{"formula": "rutile MgF2", "case": "ε_biax = +1.5% in the (001) plane", "xc": "PBE", "lowest q = 0 optical phonon frequency ν_opt (minus sign if imaginary) [cm-1]": 99.79, "mean clamped-ion dielectric constant": 1.965, "observed": "unstrained MgF2 (rutile, P42/mnm): electronic permittivity = 1.91"}
{"formula": "Pb2SbI", "sg": "P3m1", "xc": "PBEsol", "unit cell dimension a [angstrom]": 4.563, "lattice parameter c [angstrom]": 8.765, "crystallographic density D_x [g cm⁻³]": 6.967, "mean nearest-neighbour distance [angstrom]": 3.136}
{"formula": "Sc2MnGeTe5", "sg": "P3m1", "xc": "rev-vdW-DF2", "E_form [eV/atom]": -0.67}
{"formula": "fluorite-type CoSi2", "sg": "Fm-3m", "case": "ε_biax = +1% in the (001) plane", "xc": "RPBE", "cell volume per atom [Å^3/atom]": 13.2, "observed": "unstrained CoSi2 (Fm-3m): volume = 12.87 Å³/atom (diffraction)"}